{"formula": "YBr3", "sg": "Pm-3m", "xc": "PET-OMat-S (machine-learned potential)", "G_H [GPa]": 13.92, "aggregate Young's modulus Y (VRH) [GPa]": 35.99, "C11 [GPa]": 74.77, "C12 [GPa]": 6.11, "C44 [GPa]": 6.80}
{"formula": "NaSn3", "sg": "Pm-3m", "xc": "PBEsol", "G_H [GPa]": 12.89, "aggregate Young's modulus Y (VRH) [GPa]": 35.25, "C11 [GPa]": 57.31, "C12 [GPa]": 37.73, "C44 [GPa]": 15.50, "Poisson's ratio (Hill)": 0.367}
{"formula": "SrPbHf2O6", "sg": "Fm-3m", "xc": "SevenNet-l3i5 (machine-learned potential)", "G_H [GPa]": 89.39, "aggregate Young's modulus Y (VRH) [GPa]": 227.0, "C11 [GPa]": 327.9, "C12 [GPa]": 82.80, "C44 [GPa]": 72.23, "Poisson's ratio (Hill)": 0.270}
{"formula": "cubic Sr2MgMoO6", "xc": "MACE-MPA-0 (machine-learned potential)", "G_H [GPa]": 77.25, "aggregate Young's modulus Y (VRH) [GPa]": 193.8, "C11 [GPa]": 223.2, "C12 [GPa]": 85.51, "C44 [GPa]": 83.44}
{"formula": "fluorite-type CoSi2", "sg": "Fm-3m", "xc": "PET-OMat-S (machine-learned potential)", "G_H [GPa]": 79.46, "aggregate Young's modulus Y (VRH) [GPa]": 207.5, "C11 [GPa]": 253.7, "C12 [GPa]": 140.0, "C44 [GPa]": 99.45, "lab value": "Young's modulus 160 GPa, C11 225 GPa (single crystal, 298 K, ultrasonic), C12 138 GPa (single crystal, 298 K, ultrasonic), C44 84 GPa (single crystal, 298 K, ultrasonic)"}
{"formula": "simple cubic Bi", "sg": "Pm-3m", "case": "at 0.5 GPa", "xc": "PET-MAD-S 1.6 (machine-learned potential)", "G_H [GPa]": 23.71, "aggregate Young's modulus Y (VRH) [GPa]": 61.17, "C11 [GPa]": 124.1, "C12 [GPa]": 10.80, "C44 [GPa]": 12.01, "lab value": "Bi (R-3m) at ambient pressure: shear modulus 12 GPa (cast); Bi (rhombohedral, R-3m) at ambient pressure: Young's modulus 32 GPa"}
{"formula": "FePtPdNi", "sg": "Cmmm", "xc": "EAM (force field)", "G_H [GPa]": 48.58, "aggregate Young's modulus Y (VRH) [GPa]": 134.7}
{"formula": "ordered Cd0.5Zn0.5S", "sg": "P-4m2", "case": "lattice parameters set to CdZnSe2 values", "xc": "PBEsol", "G_H [GPa]": 24.60, "aggregate Young's modulus Y (VRH) [GPa]": 59.72, "C11 [GPa]": 71.16, "C12 [GPa]": 8.35, "C13 [GPa]": 23.76}
{"formula": "TiCoAl2", "sg": "Fm-3m", "xc": "PET-OMat-S (machine-learned potential)", "remark": "doubtful: the cell is unstable against strain in DFT", "G_H [GPa]": 18.86, "aggregate Young's modulus Y (VRH) [GPa]": 53.87, "C11 [GPa]": 130.3, "C12 [GPa]": 122.8, "C44 [GPa]": 46.30, "Poisson's ratio (Hill)": 0.428}
{"formula": "SrAl2Te4", "sg": "I422", "xc": "PBEsol", "G_H [GPa]": 17.41, "aggregate Young's modulus Y (VRH) [GPa]": 43.33, "C11 [GPa]": 39.70, "C12 [GPa]": 19.92, "C13 [GPa]": 16.75}
{"formula": "2H-Si0.5Ge0.5", "xc": "GFN1-xTB (tight binding)", "G_H [GPa]": 38.09, "aggregate Young's modulus Y (VRH) [GPa]": 97.87, "relative total energy (Pmm2 phase taken as zero) [meV per atom]": 18.53}
{"formula": "antifluorite Mg2Pb", "xc": "r2SCAN", "G_H [GPa]": 29.71, "aggregate Young's modulus Y (VRH) [GPa]": 71.72, "C11 [GPa]": 74.98, "C12 [GPa]": 23.67, "C44 [GPa]": 32.77, "Poisson's ratio (Hill)": 0.207, "lab value": "shear modulus 28.4 GPa (Voigt average from measured stiffnesses), Young's modulus 68.2 GPa, C11 71.7 GPa, C12 22.1 GPa, C44 30.9 GPa, Poisson's ratio 0.21"}
{"formula": "ordered W0.5Mo0.5Se2", "sg": "P-6m2", "xc": "LDA", "G_H [GPa]": 41.98, "aggregate Young's modulus Y (VRH) [GPa]": 100.2, "C11 [GPa]": 202.3, "C12 [GPa]": 42.87, "C13 [GPa]": 13.39}
{"formula": "ReAu2Cl6", "sg": "R-3", "xc": "LDA", "remark": "not the ground state; doubtful", "G_H [GPa]": 6.64, "aggregate Young's modulus Y (VRH) [GPa]": 18.98, "C11 [GPa]": 58.62, "C12 [GPa]": 49.23, "C13 [GPa]": 33.23, "C33 [GPa]": 59.75}
{"formula": "CoPdB", "sg": "Ima2", "xc": "MACE-MPA-0 (machine-learned potential)", "G_H [GPa]": 53.98, "aggregate Young's modulus Y (VRH) [GPa]": 149.1, "Poisson's ratio (Hill)": 0.381, "v_L (polycrystal) [km/s]": 5.450, "shear sound speed (polycrystalline) [km/s]": 2.393, "Debye temperature derived from elastic moduli [K]": 369.1}
{"formula": "SnTiReTe6", "sg": "Cm", "xc": "PET-OMat-S (machine-learned potential)", "G_H [GPa]": 12.12, "aggregate Young's modulus Y (VRH) [GPa]": 30.21, "Poisson's ratio (Hill)": 0.246, "v_L (polycrystal) [km/s]": 2.366, "shear sound speed (polycrystalline) [km/s]": 1.373, "Debye temperature derived from elastic moduli [K]": 142.7}
{"formula": "ZrWN2", "sg": "P-3m1", "xc": "PET-OMat-S (machine-learned potential)", "G_H [GPa]": 194.2, "aggregate Young's modulus Y (VRH) [GPa]": 476.3, "C11 [GPa]": 479.5, "C12 [GPa]": 157.6, "C13 [GPa]": 175.8, "C33 [GPa]": 663.2}
{"formula": "TaCo6Ge6", "sg": "P6/mmm", "xc": "SevenNet-0 (machine-learned potential)", "G_H [GPa]": 41.66, "aggregate Young's modulus Y (VRH) [GPa]": 116.1, "C11 [GPa]": 224.4, "C12 [GPa]": 133.3, "C13 [GPa]": 145.5, "C33 [GPa]": 396.2}
{"formula": "ZnSiSb2", "sg": "P3m1", "xc": "PET-OMAD-S (machine-learned potential)", "G_H [GPa]": 19.41, "aggregate Young's modulus Y (VRH) [GPa]": 51.81, "C11 [GPa]": 78.11, "C12 [GPa]": 53.07, "C13 [GPa]": 26.63, "C33 [GPa]": 101.1}
{"formula": "Ga3PAs2", "sg": "I-4m2", "xc": "PET-OMat-S (machine-learned potential)", "G_H [GPa]": 40.48, "aggregate Young's modulus Y (VRH) [GPa]": 100.3, "C11 [GPa]": 125.9, "C12 [GPa]": 21.14, "C13 [GPa]": 44.66, "C33 [GPa]": 102.3}
{"formula": "alpha-Li2O", "xc": "PBEsol", "G_H [GPa]": 72.55, "aggregate Young's modulus Y (VRH) [GPa]": 169.1, "C11 [GPa]": 209.7, "C12 [GPa]": 21.63, "C44 [GPa]": 60.93, "lab value": "Young's modulus 140 GPa (ceramic), C11 202 GPa (300 K, inelastic neutron scattering), C12 21.5 GPa (300 K, inelastic neutron scattering), C44 59 GPa (300 K, inelastic neutron scattering)"}
{"formula": "WMo", "sg": "R-3m", "xc": "PET-MAD-S 1.6 (machine-learned potential)", "G_H [GPa]": 34.37, "aggregate Young's modulus Y (VRH) [GPa]": 97.91, "relative energy E_rel vs. the CsCl-type polymorph [meV per atom]": 474.9, "Poisson's ratio (Hill)": 0.424, "v_L (polycrystal) [km/s]": 4.282, "shear sound speed (polycrystalline) [km/s]": 1.552}
{"formula": "Ga6PAs5", "sg": "P3m1", "xc": "GFN1-xTB (tight binding)", "G_H [GPa]": 28.62, "aggregate Young's modulus Y (VRH) [GPa]": 73.75, "C11 [GPa]": 101.1, "C12 [GPa]": 40.65, "C13 [GPa]": 33.94, "C33 [GPa]": 103.2}
{"formula": "InSc5GaN7", "sg": "Cm", "xc": "PET-OMat-S+D3(BJ) (machine-learned potential)", "G_H [GPa]": 125.0, "aggregate Young's modulus Y (VRH) [GPa]": 310.2, "Poisson's ratio (Hill)": 0.241, "v_L (polycrystal) [km/s]": 8.264, "shear sound speed (polycrystalline) [km/s]": 4.828, "Debye temperature derived from elastic moduli [K]": 712.0}